Calculated properties

r2SCAN predicts that ordered Mg0.2Hg0.8S (space group P63mc) has a volume per atom of 25 Å3/atom. HSE06 predicts that Ba2CaMnO6 (space group Fm-3m) has a magnetic moment of 0.1 μB per atom. PET-OMAD-S (machine-learned potential) predicts that ScBiS3 (space group R3c) (+2% biaxial strain in the (0001) plane) has an E_strain of 5.358 meV/atom and a half-trace of the in-plane stress tensor (compression negative) of 1.825 GPa. MACE-MPA-0 (machine-learned potential) gives Cd2SiTe4 (space group I-42m) (remark: without LO-TO splitting) a highest-frequency Γ mode without LO–TO splitting of 335 1/cm. r2SCAN predicts that CsRb2BiO4 (space group I-42m) has a volume per atom of 25 Å3/atom. r2SCAN+D3(BJ) gives ReF6 (space group R-3) (fixed MnF6 cell) a D(E) averaged from about 0.2 eV below to about 0.2 eV above E_F of 0.731 states/eV per atom, a spin polarisation near the Fermi level of 100 % and a highest spin magnetic moment among all atomic sites of 0.555 μ_B. HSE06+D3(BJ) predicts that HfW2O8 (space group P-3m1) (+2% biaxial strain parallel to (0001), zero out-of-plane strain) has a calculated E_g of 5.1 eV. LDA gives PbCdS2 (space group P3m1) (pressurized to 2 GPa) (remark: doubtful) a reciprocal of the direction-averaged inverse hole effective mass of 0.733 mₑ. M06-SX gives AlInB8P6Sb4 (space group Pm) (-2% [010] uniaxial strain) a calculated minimum direct energy gap of 0.658 eV. PET-OMat-S (machine-learned potential) gives SrCaNI (space group P-3m1) a volume per atom of 25 Å3/atom. PBEsol gives MoCoGe (space group Pnma) a formation enthalpy of -0.2 eV atom⁻¹. PBEsol predicts that CoPt3Al2 (space group P4mm) has a volume per atom of 14 Å3/atom. r2SCAN gives Cd5BeS3Se3 (space group P3m1) a density ρ of 4.959 g/cm^3, a mean nearest-neighbour distance of 2.472 angstrom, a unit-cell edge length a of 4.127 angstrom, a unit-cell edge length c of 20.53 angstrom and a ⟨d_NN⟩ (Cd site, 4-fold coordination) of 2.578 angstrom. r2SCAN+D3(BJ) gives C10H16N2O2 (space group P-1) (pressurized to 1 GPa) a volume per atom of 7 Å3/atom. Experiment gives C10H16N2O2 (P-1) at ambient pressure a volume of 8.25 Å³/atom (150 K, diffraction). PET-OMat-S (machine-learned potential) predicts that Gd2CoAl4Si2 (space group I4/mmm) has a formation enthalpy of -0.6 eV atom⁻¹. MACE-MPA-0 (machine-learned potential) predicts that BiRuF6 (space group R-3) has a volume per atom of 17 Å3/atom. PBEsol gives Rb2CsNbO4 (space group Aem2) a density ρ of 3.874 g/cm^3, a mean nearest-neighbour distance of 2.209 angstrom, a unit-cell edge length a of 8.320 angstrom, a b of 8.343 angstrom and a unit-cell edge length c of 11.38 angstrom. rVV10 gives C4H5AsO4S (space group P-1) a lowest zone-centre optic mode frequency (negative when imaginary) of 34.61 1/cm. PBEsol gives orthorhombic In2W3O12 (ε_biax = +1.5% in the (001) plane) an E_strain of 1.617 meV/atom and a half-trace of the in-plane stress tensor (compression negative) of 0.968 GPa. BEEF-vdW predicts that Cs3AsO4 (space group Imm2) (remark: doubtful) has a reciprocal of the direction-averaged inverse hole effective mass of 5.791 mₑ. r2SCAN predicts that ordered GaP0.6As0.4 (space group C2) (-3% biaxial strain parallel to (010), zero out-of-plane strain) has a calculated minimum direct energy gap of 2.075 eV. Experiment gives GaP0.6As0.4 (alloy, F-43m) a smallest direct gap of 2.16 eV (polycrystal, 1e+17 carriers per cm³, 300 K, electroreflectance). GW (G₀W₀@HSE06) predicts that LiIn5S4Se4 (space group P-42m) (-2% uniaxial strain along [110]) has a calculated minimum direct energy gap of 2.447 eV. PBEsol predicts that Pt3CuNiAl3 (space group I4mm) (ε_biax = -2% in the (100) plane) has a calculated E_g of 0.0 eV. SevenNet-0 (machine-learned potential) predicts that Fe2Pd9Bi (space group I4/mmm) (pressurized to 10 GPa) (remark: not the ground state) has a volume per atom of 15 Å3/atom.